Simulation summary

Formula; Symmetry; System; observed; Functional; Remark; Result
MnIr2Ga; Fm-3m; -; -; r2SCAN meta-GGA; -; "elastic constant C12 194.1 GPa; elastic constant C44 138.4 GPa; largest spin moment on one atom 3.695 μB; Poisson's ratio (Hill average) 0.311; longitudinal speed of sound in a polycrystal 4.964 km/s; transverse speed of sound in a polycrystal 2.599 km/s"
Cd5HgS3Te3; Cm; +0.8% biaxial strain in the (001) plane; -; PET-MAD-S 1.6 (machine-learned potential); -; "energy relative to the unstrained cell 0.639 meV/atom; mean in-plane stress, positive in tension 0.438 GPa"
Hf3MgC; Pm-3m; -; -; DFT (PBEsol); doubtful: two programs disagree under PBEsol; volume 18.2 Å³ per atom
Al5Pt4Ta; P4/mmm; -; -; r2SCAN meta-GGA; -; density of states within about 0.2 eV of the Fermi level 0.378 states/eV per atom
Hf2CuCeN4; Cmcm; +1.6% isotropic strain within the (001) plane; -; HSE06 hybrid DFT; -; "density of states within about 0.4 eV of the Fermi level 0.100 states/eV per atom; spin polarisation near the Fermi level 54.80 %; largest spin moment on one atom 0.810 μB"
AlIrNbLi; P-42m; -; -; DFT-LDA; doubtful: it includes the strain energy of another functional's geometry; energy relative to the F-43m order 137.2 meV/atom
MoZrS2Te2; P-6m2; keeping the TiMoS2Te2 lattice; -; HSE12; -; density of states within about 0.2 eV of the Fermi level 0.467 states/eV per atom
Ti3La4O12; R-3; -0.8% isotropic strain within the (0001) plane; Ti3La4O12 (R-3): optical gap 3.9 eV (at an unstated temperature, from a diffuse-reflectance Tauc plot, on a powder); GW (G0W0 from HSE06); -; calculated smallest direct gap 5.100 eV
Fe4EuCaSi4; Cmmm; -2% isotropic strain within the (010) plane; -; PBEsol+SOC; -; magnetic moment 0.96 μB per atom
Cu4Mg2SiGeS6Se2; Cm; at 10 GPa; -; HSE06 hybrid DFT; -; electron effective mass 0.35 electron masses
Mo4GaTe4Se4; F-43m; +1.5% biaxial strain in the (001) plane; -; HSE06 hybrid DFT; -; largest spin moment on one atom 0.246 μB
Nb3HfSi2C6; P3m1; -; -; DFT (PBEsol); -; formation energy 0.07 eV per atom
GdBa2SbO6; P4/mmm; ordered P4/mmm structure with 67% unlike-atom pairs; -; DFT (PBEsol); -; volume 15.3 Å³ per atom
PtZrSi; Pnma; [100] axis strained uniaxially by +1.2%; -; DFT (PBEsol); -; "energy relative to the unstrained cell 1.644 meV/atom; uniaxial stress, positive in tension 2.731 GPa"
InAlMgS2Te2; C2; keeping the CdAlInS2Te2 lattice; -; r2SCAN meta-GGA; -; "mean distance to the nearest neighbour 2.435 Å; mean distance from the Mg site to its 4 nearest neighbours 2.655 Å"
PbCsSiO3F; P-6m2; keeping the CsPbCO3F lattice; -; GW (G0W0 from HSE06); -; calculated smallest direct gap 5.838 eV
ScBi3V2O9; C2/m; -; -; MACE-MPA-0 (machine-learned potential); without LO-TO splitting; highest zone-center phonon 638 cm⁻¹
AlB2-type MoB2; -; [1-100] axis strained uniaxially by -1%; unstrained MoB2 (P6/mmm): volume 8.36 Å³/atom (diffraction); DFT-LDA; -; volume 8.4 Å³ per atom
Ga2Ti6P; P-62m; -; -; r2SCAN meta-GGA; -; volume 15.9 Å³ per atom
Ni2Ir7; P-31m; -; -; PBEsol+DMFT; -; "largest lasting moment of a d shell in the paramagnet 0.146 μB; largest instantaneous moment of a d shell 1.070 μB; mass enhancement of the quasiparticles 1.157"
CrRuFe2; P4/mmm; -; -; DFT (PBEsol); doubtful; "lattice constant a 3.548 Å; lattice constant c 3.615 Å; density 9.661 g/cm³; mean distance to the nearest neighbour 2.509 Å; shortest distance from Fe to its first shell of neighbours 2.509 Å; longest distance from Fe to its first shell of neighbours 2.533 Å"
Al5Ti4Ir; P4/mmm; -; -; DFT (PBEsol); -; "elastic constant C33 173.9 GPa; elastic constant C44 119.7 GPa; Poisson's ratio (Hill average) 0.249; longitudinal speed of sound in a polycrystal 6.573 km/s; transverse speed of sound in a polycrystal 3.802 km/s; elastic Debye temperature 504.7 K"
CdZnCa4; P4/nmm; -; -; vdW-DF-cx; -; density of states within about 0.4 eV of the Fermi level 0.758 states/eV per atom
In2Hf3; R-3m; at 1 GPa; -; r2SCAN meta-GGA; -; volume 21.4 Å³ per atom
Ni3Cr5; Cmmm; -; -; MACE-MPA-0 (machine-learned potential); -; "shear modulus (Hill average) 79.31 GPa; Young's modulus (Hill average) 208.4 GPa; Poisson's ratio (Hill average) 0.314; longitudinal speed of sound in a polycrystal 6.045 km/s; transverse speed of sound in a polycrystal 3.150 km/s; elastic Debye temperature 467.3 K"
AlMn5; Cmmm; -; -; DFT (PBEsol); -; magnetic moment 0.56 μB per atom
Nb2Ta2Ti2C3; C2/m; -0.75% isotropic strain within the (001) plane; -; DFT (PBEsol); -; "density of states within about 0.2 eV of the Fermi level 0.442 states/eV per atom; energy relative to the unstrained cell 1.984 meV/atom; mean in-plane stress, positive in tension -3.110 GPa"
Cu2ZnSiSSe3; Cc; -; -; PET-OMAD-S (machine-learned potential); -; "shear modulus (Hill average) 30.44 GPa; Young's modulus (Hill average) 80.35 GPa; highest zone-centre vibration of the computed cell 449.7 cm⁻¹; energy relative to the Cm order with 67% unlike pairs 3.121 meV/atom; Poisson's ratio (Hill average) 0.320; longitudinal speed of sound in a polycrystal 4.742 km/s"
CdAu2SiS2Se2; C2; -; -; DFT-LDA; -; calculated band gap 0.44 eV
Al5N2PAs2; R3m; -; -; PET-MAD-S 1.6 (machine-learned potential); -; "elastic constant C44 48.28 GPa; Poisson's ratio (Hill average) 0.278; Vickers hardness (empirical estimate) 7.661 GPa; longitudinal speed of sound in a polycrystal 6.987 km/s; transverse speed of sound in a polycrystal 3.874 km/s; elastic Debye temperature 500.8 K"
SnPt4Zr4GeSi2; Pm; [001] axis strained uniaxially by +2.4%; -; GW (G0W0 from r²SCAN); -; calculated smallest direct gap 1.490 eV
TiW3C2Ge2; P3m1; -; -; DFT (PBEsol); -; formation energy -0.23 eV per atom